crystal; symmetry; case; theory; result; lab value
PbHfO3; R3m; -; GGA-PBEsol; volume 14.2 Å³/atom; PbHfO3 (Pbam): volume = 13.97 Å³/atom (diffraction)
Ta3W2V; P4/mmm; -; SevenNet-0 (machine-learned potential); formation energy -0.14 eV/atom; -
Zn3PdAg; C2/c; -; PET-OMAD-S (machine-learned potential); volume 14.4 Å³/atom; -
In3GaSe3S; R3m; [1-100], [0001] shear strain component = +3%; mTASK; theoretical smallest direct gap 1.753 eV; -